{"compound": "ordered Cs0.5Na0.5F", "space_group": "No. 129", "method": "r2SCAN", "electronic permittivity by r2SCAN": 2.14}
{"compound": "kyawthuite (BiSbO4)", "method": "r2SCAN", "electronic permittivity by r2SCAN": 4.89}
{"compound": "ordered Na0.8Li0.2F", "space_group": "No. 166", "method": "r2SCAN", "electronic permittivity by r2SCAN": 1.85}
{"compound": "KTaS3", "space_group": "No. 36", "method": "r2SCAN", "electronic permittivity by r2SCAN": 6.11}
{"compound": "KSbSe2", "space_group": "C2/c", "method": "r2SCAN", "electronic permittivity by r2SCAN": 6.25}
{"compound": "KCuP2S6", "space_group": "No. 1", "method": "r2SCAN", "electronic permittivity by r2SCAN": 5.78}
{"compound": "Na3SbO4", "space_group": "No. 13", "method": "r2SCAN", "electronic permittivity by r2SCAN": 3.01}
{"compound": "PbTh3O7", "space_group": "P21/m", "method": "r2SCAN", "electronic permittivity by r2SCAN": 4.71}
{"compound": "BiHfTaO6", "space_group": "No. 33", "method": "r2SCAN", "electronic permittivity by r2SCAN": 5.25}
{"compound": "IrTeBr", "space_group": "No. 156", "method": "r2SCAN", "electronic permittivity by r2SCAN": 9.34}
{"compound": "RbMgHfF7", "space_group": "No. 63", "method": "r2SCAN", "electronic permittivity by r2SCAN": 2.16}
{"compound": "Li6BBiN2", "space_group": "No. 1", "method": "r2SCAN", "electronic permittivity by r2SCAN": 6.12}
{"compound": "K2TlScF6", "space_group": "No. 216", "method": "r2SCAN", "electronic permittivity by r2SCAN": 2.33}
{"compound": "CaCdHf2O6", "space_group": "No. 31", "method": "r2SCAN", "electronic permittivity by r2SCAN": 4.39}
{"compound": "cristobalite-type BPO4", "space_group": "I-4", "expt.": "electronic permittivity = 2.7 (tetragonal I-4, single crystal, in the basal plane, 300 K, FTIR reflectivity)", "method": "r2SCAN", "electronic permittivity by r2SCAN": 2.53}
{"compound": "CsAu3S2", "space_group": "No. 166", "method": "r2SCAN", "electronic permittivity by r2SCAN": 4.64}